Simulation summary

Within DFT-PBE, Ho2Co7B3 (P6/mmm, hexagonal) is found to have a unit-cell parameter a of 5.004 Å and a cell length c of 12.74 Å. When Ho2Co7B3 (P6/mmm) is measured, a = 5.036 Å (298 K).

Within DFT-PBEsol, Na2KInF6 (Fm-3m, cubic) (remark: doubtful) is found to have a reciprocal of the direction-averaged inverse hole effective mass of 1.905 mₑ.

Ga3NP2 (P3m1, trigonal) was studied in r2SCAN+rVV10, where its bulk modulus B0 equals 105 GPa.

Within rSCAN, SiGe (Pmma, orthorhombic) (biaxially strained by -1% in the (100) plane) is found to have a strain energy per atom of 2.747 meV per atom and a direction-averaged in-plane stress σip (positive for tension) of -2.053 GPa.

Within RPBE, Hg2HfSe4 (I-4) is found to have a min. optical phonon freq. at Γ (imag. as negative) of 28.86 cm-1.

Within DFT-PBE, Sr2H3I (P-3m1) is found to have a static relative permittivity of 12.6.

Re3N (P-6m2) was studied in DFT-PBEsol, where its unit-cell parameter a equals 2.807 Å, its cell length c equals 7.108 Å, its mass density equals 19.60 g/cm³, its mean nearest-neighbour distance equals 2.284 Å, its shortest N–neighbor distance in the first coordination shell equals 2.150 Å and its maximum distance from N to its first-shell neighbors equals 2.150 Å. In experiments on it, a = 2.811, c = 7.154 Å.

VSnSe4 (P-3m1, trigonal) was studied in DFT-PBEsol, where its total magnetic moment per atom equals 0.18 μB/atom.

Within MACE-MPA-0 (machine-learned potential), ScTaO4 (scandium tantalate) (Cmc2_1, orthorhombic) is found to have a formation energy from the elements of -3.25 eV per atom.

Within DFT (LDA), marcasite ruthenium diphosphide ([100] axis strained uniaxially by +2%) is found to have a min. optical phonon freq. at Γ (imag. as negative) of 190.4 cm-1.

A15 V3Sn (Pm-3n, cubic) was studied in DFT-PBEsol, where its electronic density of states near the Fermi level (within about 0.2 eV) equals 1.510 states/eV per atom.

Within WC, orthorhombic InS (Pnnm) is found to have a calculated direct band gap of 1.454 eV. Measurements on it find a smallest direct gap of 2.58 eV (orthorhombic, single crystal, 10 K, optical absorption).

Within DFT-PBE, LuCdGe (P6_3mc, hexagonal) is found to have a formation energy from the elements of -0.34 eV per atom.

Within MACE-MPA-0 (machine-learned potential), Co2NBr (P3m1, trigonal) is found to have a Hill-averaged shear modulus GH of 27.53 GPa, a VRH Young's modulus of 71.15 GPa, a stiffness matrix element C11 of 121.5 GPa, a stiffness matrix element C12 of 58.44 GPa, a stiffness matrix element C13 of 14.58 GPa and a stiffness matrix element C33 of 106.0 GPa.

Within DFT (LDA), zinc-blende GaP (F-43m) is found to have a calculated direct band gap of 1.897 eV. Experimentally, it has a smallest direct gap of 2.88 eV (0 K, optical absorption).

Within DFT-PBEsol, Co2PtNiSi4 (Pm, monoclinic) (at a pressure of 6 GPa) is found to have a maximum distance from Si to its first-shell neighbors of 2.672 Å and a (V − V0)/V0 of -2.773 %.

Within SevenNet-0 (machine-learned potential), Sb2TeSe (R-3m) (remark: doubtful: it relaxed to a cell whose proportions differ from the given one's by over 8%) is found to have a V/N of 29.1 Å³ per atom.

Within DFT (LDA), Ag5BiS4 (Cmc2_1, orthorhombic) (remark: doubtful: it includes the strain energy of another functional's geometry) is found to have a formation energy from the elements of -0.14 eV per atom.

Within PW91, TiNi (nitinol) (P-6m2, hexagonal) (at a pressure of 7.5 GPa) is found to have a calculated bandgap of 0.00 eV. As measured, TiNi (austenite, Pm-3m) at ambient pressure has a band gap of 0 eV (metallic, no gap).

Sn2AsF (Pmn2_1, orthorhombic) was studied in rev-vdW-DF2, where its V/N equals 25.4 Å³ per atom.

Within DFT (r2SCAN), RbVMnO6 (Imma, orthorhombic) (remark: doubtful: it includes the strain energy of another functional's geometry) is found to have a formation energy from the elements of -1.79 eV per atom.

Within vdW-DF-cx, hexagonal vanadium disilicide is found to have a formation energy from the elements of -0.53 eV per atom. In experiments on VSi2 (P6422), the formation enthalpy is -125.6 kJ/mol (hexagonal).

Within DFT-PBEsol, In2Ga2N3As (Pmm2) (+0.5% biaxial strain in the (100) plane) is found to have a unit-cell parameter a of 3.545 Å, a b-axis length of 7.104 Å, a cell length c of 5.042 Å, a mass density of 6.356 g/cm³, a mean nearest-neighbour distance of 2.115 Å and a shortest N–neighbor distance in the first coordination shell of 2.040 Å.

α-PbO2-type titanium dioxide (biaxially strained by +1.5% in the (010) plane) was studied in DFT-PBE, where its calculated direct band gap equals 2.429 eV. Measurements on unstrained TiO2 (anatase, I41/amd) find a smallest direct gap of 3.98 eV (experiment quoted from earlier work).

Within HSE06@PBE, an atomically thin sheet of In2GaSb3Se9 is found to have a calculated direct band gap of 1.433 eV.

Within PET-OMAD-S (machine-learned potential), Sc7InN8 (C2/m, monoclinic) ([010] axis strained uniaxially by +0.75%) is found to have a strain energy per atom of 0.652 meV per atom and an applied uniaxial stress (σ > 0 for tension) of 2.412 GPa.

MoIrSe2Te2 (P2/m, monoclinic) was studied in DFT-PBEsol, where its electronic density of states near the Fermi level (within about 0.2 eV) equals 0.412 states/eV per atom, its spin polarization around the Fermi energy equals 18.17 % and its highest spin moment of any atom equals 0.716 Bohr magnetons.

CoPd (P3m1, trigonal) ([1-100] axis strained uniaxially by +1.5%) was studied in AM05, where its electronic density of states near the Fermi level (within about 0.2 eV) equals 0.945 states/eV per atom, its spin polarization around the Fermi energy equals -68.38 % and its highest spin moment of any atom equals 1.919 Bohr magnetons. When unstrained Co0.5Pd0.5 (alloy, Fm-3m) is measured, the ordered moment is 1.97 μB (for Co, magnetic diffuse neutron scattering).

An atomically thin sheet of WSeTe (strained +4.5% along both in-plane axes) was studied in MACE-MPA-0 (machine-learned potential), where its strain energy per atom equals 59.20 meV per atom and its mean normal membrane stress (tension positive) equals 5.704 N/m.

CuInSSe (I2_12_12_1, orthorhombic) was studied in DFT-PBE, where its formation energy from the elements equals -0.46 eV per atom.

Within DFT (LDA), CrNbSe4 (P-6m2, hexagonal) (remark: doubtful) is found to have a min. optical phonon freq. at Γ (imag. as negative) of 31.70 cm-1.

HfZrTiN3 (Imm2) (-1.6% uniaxial strain along [100]) was studied in DFT (r2SCAN), where its unit-cell parameter a equals 3.110 Å, its b-axis length equals 4.474 Å, its cell length c equals 9.533 Å, its mass density equals 9.005 g/cm³, its mean nearest-neighbour distance equals 2.193 Å and its shortest Zr–neighbor distance in the first coordination shell equals 2.234 Å.